Na2Cd3(P2O7)2 (P-1): calculated and measured properties

Volume: calculated: DFT-r2SCAN 12.29 Å³/atom | experiment: 12.42 Å³/atom (diffraction)